α-BeO by r2SCAN+D3(BJ) (remark: without LO-TO splitting) → highest zone-center phonon frequency 905 cm-1; vs expt.: highest zone-centre phonon = 1097 cm⁻¹ (bromellite, Raman)
CsCuCdTe$_{2}$ (space group Cmme, no. 67) by DFT (LDA) → mean electron effective mass 0.21 m_e
Sc3Ir2Tl (space group P4/mmm) by DFT (PBEsol) → volume 18 Å³/atom
MgGeZn$_{2}$SO$_{3}$ (space group Pmm2, no. 25) by DFT (LDA) (remark: doubtful) → hole mass (harmonic mean over directions) 0.929 m_e
RbBiSTe (space group R3m) by RPA@r2SCAN → formation energy -0.8 eV/atom
MoNb2N3 (space group Cm) by BEEF-vdW → density of states within about 0.2 eV of the Fermi level 0.368 states/eV per atom
Ti$_{2}$Te$_{3}$ (space group R$\bar{3}$m, no. 166) by rVV10 (remark: without LO-TO splitting) → highest zone-center phonon frequency 226 cm-1
LaCoAl$_{5}$ (space group P4/mmm, no. 123), pressurized to 6 GPa by DFT (PBEsol) → volume 17 Å³/atom
NbZr$_{2}$SiC$_{4}$ (space group P3m1, no. 156) by DFT (r2SCAN) → lowest optical phonon at the zone centre (negative if imaginary) 61.85 cm⁻¹
CaBa$_{4}$Se$_{3}$S$_{2}$ (space group Cm, no. 8) by PET-OMat-S (machine-learned potential) → lowest optical phonon at the zone centre (negative if imaginary) -84.92 cm⁻¹
ZnAl2SiO6 (space group R3) by DFT (PBEsol) → lowest optical phonon at the zone centre (negative if imaginary) 133.0 cm⁻¹, mean electronic relative permittivity 3.584, long-wavelength refractive index (mean over directions) 1.893, birefringence (extraordinary less ordinary index) -0.013
In$_{3}$GaP$_{3}$Bi (space group Pmm2, no. 25) by DFT (PBEsol) → bulk modulus 58 GPa
Cu$_{2}$HgZrSe$_{2}$Te$_{2}$ (space group Fmm2, no. 42) by WC → computed band gap 0.2 eV
cubic antiperovskite Ca$_{3}$GeO, [001] axis strained uniaxially by -0.75% by PET-OMat-S (machine-learned potential) → volume 21 Å³/atom; vs expt.: unstrained Ca3GeO (Pm-3m): volume = 21.14 Å³/atom (diffraction)
Rb$_{2}$MgCdF$_{6}$ (space group Fm$\bar{3}$m, no. 225), +0.75% isotropic strain within the (001) plane by hybrid DFT (HSE06) → computed smallest direct gap 7.316 eV
Ag$_{2}$PS$_{3}$ (space group Imm2, no. 44) by hybrid DFT (HSE06) → formation energy -0.2 eV/atom